DFT results

Within LDA, the neutral gallium vacancy (site 2 of 4) in AlGa₄InN₆ (Cm) (36-atom host supercell) (remark: doubtful: the moment doesn't fit the electron count, so bands are partly filled on this k-mesh) is found to have a computed widest gap near the Fermi level of 1.328 eV and a computed gap between filled and empty levels of 0.000 eV. The neutral yttrium vacancy (site 3 of 3) in AlGaY₃N₅ (Cm) (30-atom host supercell) was studied in PW91 (remark: doubtful: the moment doesn't fit the electron count, so bands are partly filled on this k-mesh), where its computed widest gap near the Fermi level equals 1.611 eV and its computed gap between filled and empty levels equals 0.000 eV. Measurements on Mg0.5Zn0.5O (alloy) find a band gap of 4.5 eV (film). Within WC, nitrogen incorporated on the oxygen sublattice (next to 1 Mg and 3 Zn) in ordered Mg₀.₅Zn₀.₅O (P3m1) (16.7% N-doped, under +2.4% (0001) epitaxial strain) is found to have a computed widest gap near the Fermi level of 1.173 eV and a computed gap between filled and empty levels of 0.000 eV. Tungsten incorporated on the manganese sublattice (site 1 of 3) in Mn₅O₈ (C2/m) (substituted fraction x = 1/10) was studied in HSE06, where its computed widest gap near the Fermi level equals 0.998 eV, its computed gap between filled and empty levels equals 0.998 eV, its net spin moment of the cell equals 9 μB and its largest spin moment on one atom equals 3.903 μB. Within r2SCAN, a neutral Zn vacancy in spinel ZnIn2O4 (Fd-3m) (28-atom cell) is found to have a computed widest gap near the Fermi level of 1.729 eV and a computed gap between filled and empty levels of 0.000 eV. Experiment gives AlN (P63mc) a band gap of 6.2 eV (2H, direct). 2H-aluminium nitride was studied in HSE06@PBE, where its computed widest gap near the Fermi level equals 5.549 eV and its computed gap between filled and empty levels equals 5.549 eV. Within PBE0@PBE, a neutral hafnium-on-zirconium antisite defect in ordered Hf₀.₅Zr₀.₅O₂ (P2₁/m) (24-atom host supercell) is found to have a computed widest gap near the Fermi level of 7.049 eV and a computed gap between filled and empty levels of 7.049 eV. As measured, undoped CdS (P63mc) has a band gap of 2.45 eV (298 K). A neutral Cd interstitial in wurtzite CdS (P63mc) (36-atom cell) was studied in r2SCANh, where its computed widest gap near the Fermi level equals 1.185 eV and its computed gap between filled and empty levels equals 1.002 eV. The neutral oxygen vacancy (site 5 of 5) in In₂GeSiO₇ (Cm) (33-atom host supercell) was studied in mBJ, where its computed widest gap near the Fermi level equals 3.865 eV and its computed gap between filled and empty levels equals 3.865 eV. Within B3LYP, BSbO₄ (I4₁/amd) (remark: doubtful) is found to have a computed widest gap near the Fermi level of 3.691 eV. Ga₂InN₃ (P6₃mc) was studied in AM05, where its computed widest gap near the Fermi level equals 0.483 eV and its computed gap between filled and empty levels equals 0.483 eV. Within PBE, titanium incorporated on the antimony sublattice in NaLiSbNbO₆ (R3) (substituted fraction x = 1/4) is found to have a computed widest gap near the Fermi level of 2.595 eV and a computed gap between filled and empty levels of 0.000 eV. Within HSE06, ordered MoS₀.₅Se₁.₅ (Imm2) is found to have a computed widest gap near the Fermi level of 1.207 eV and a computed gap between filled and empty levels of 1.207 eV. Aluminum incorporated on the cadmium sublattice in HCdOCl (P6₃mc) (substituted fraction x = 1/8) was studied in PBEsol, where its computed widest gap near the Fermi level equals 2.206 eV and its computed gap between filled and empty levels equals 0.000 eV. The neutral sulfur vacancy (site 1 of 3) in Pb₃S₂Se (P-1) (36-atom host supercell) was studied in HSE06, where its computed widest gap near the Fermi level equals 0.489 eV and its computed gap between filled and empty levels equals 0.489 eV. Measurements on unstrained HfO2 (monoclinic, P21/c) find a band gap of 5.8 eV. anatase HfO2 (I41/amd) (under -0.5% of biaxial strain in the (001) plane) was studied in PBEsol, where its computed widest gap near the Fermi level equals 4.451 eV and its computed gap between filled and empty levels equals 4.451 eV. Within PBE, In substituting for Pb in PbTiO3 (Cmm2) (under +1% of biaxial strain in the (110) plane, 25% In) is found to have a computed widest gap near the Fermi level of 0.765 eV and a computed gap between filled and empty levels of 0.064 eV. When undoped LiNbO3 (R3c) is measured, the optical gap is 3.72 eV (single crystal, nominally pure, congruent composition (Li-deficient), optical transmission edge). Tungsten incorporated on the niobium sublattice in ferroelectric lithium metaniobate (R3c) (substituted fraction x = 1/8) was studied in PBE, where its computed widest gap near the Fermi level equals 2.756 eV and its computed gap between filled and empty levels equals 0.000 eV. Within LDA, ordered AlP₀.₇₅As₀.₂₅ (Cm) is found to have a computed widest gap near the Fermi level of 1.345 eV and a computed gap between filled and empty levels of 1.345 eV. Within AM05, gamma-Ge3N4 (Fd-3m) is found to have a computed widest gap near the Fermi level of 2.185 eV and a computed gap between filled and empty levels of 2.185 eV. Within rev-vdW-DF2, Al₂GaPAs₂ (P3m1) is found to have a computed widest gap near the Fermi level of 1.174 eV and a computed gap between filled and empty levels of 1.174 eV. F substituting for O (next to 1 W) in WMoO6 (P4cc) (1 in 24) was studied in PBEsol, where its computed widest gap near the Fermi level equals 0.387 eV and its computed gap between filled and empty levels equals 0.000 eV. Chlorine incorporated on the sulfur sublattice (site 3 of 5) in Sn₃S₅Se (P3m1) (5% Cl-doped) was studied in LDA, where its computed widest gap near the Fermi level equals 0.436 eV and its computed gap between filled and empty levels equals 0.000 eV. As measured, unstrained WMoS4 (alloy, P63/mmc) has a band gap of 1.4 eV (photoluminescence at ambient conditions). Within r2SCAN, WMoS4 (P-6m2) (under +2.25% of biaxial strain in the (0001) plane) is found to have a computed widest gap near the Fermi level of 0.614 eV and a computed gap between filled and empty levels of 0.614 eV. Within PBE, a neutral Cu interstitial in K2ClBr (R-3m) (28-atom cell) is found to have a computed widest gap near the Fermi level of 2.613 eV and a computed gap between filled and empty levels of 0.000 eV. Within PBE0@PBE, ordered K₀.₈Na₀.₂Cl (R-3m) is found to have a computed widest gap near the Fermi level of 7.003 eV and a computed gap between filled and empty levels of 7.003 eV. Within revTPSS, HfSi₇C₈ (Pm) is found to have a computed widest gap near the Fermi level of 1.703 eV and a computed gap between filled and empty levels of 1.703 eV. Measurements on Cd0.4Zn0.6Te (alloy, zincblende, F-43m) find an optical gap of 1.7 eV (film, direct, thermally evaporated, annealed at 400 C in Ar, UV-VIS-NIR spectroscopy). Within HSE06+D3(BJ), iodine incorporated on the tellurium sublattice (site 2 of 3) in ordered Cd₀.₄Zn₀.₆Te (I-4m2) (20% I-doped) is found to have a computed widest gap near the Fermi level of 1.146 eV and a computed gap between filled and empty levels of 0.000 eV. A neutral N vacancy (site 6 of 6) in GaAl3B2N6 (Cm) (36-atom cell) was studied in LAK, where its computed widest gap near the Fermi level equals 2.652 eV and its computed gap between filled and empty levels equals 0.217 eV. Experimentally, GaAl3O6 (alloy, R-3c) has a band gap of 7.88 eV (film, XPS energy-loss onset). A neutral O vacancy (site 1 of 2) in GaAl3O6 (R3) (40-atom cell) was studied in HSE06, where its computed widest gap near the Fermi level equals 5.200 eV and its computed gap between filled and empty levels equals 5.200 eV. Measurements on undoped Cd0.5Zn0.5Se (alloy, F-43m) find a band gap of 2.1 eV (experimental value quoted from Adachi's 2009 compilation). Within LDA, magnesium incorporated on the zinc sublattice in ordered Cd₀.₅Zn₀.₅Se (P-4m2) (substituted fraction x = 1/8) is found to have a computed widest gap near the Fermi level of 0.652 eV and a computed gap between filled and empty levels of 0.652 eV. A sheet of Pt4SeS7 was studied in PBE, where its computed widest gap near the Fermi level equals 1.619 eV and its computed gap between filled and empty levels equals 1.619 eV.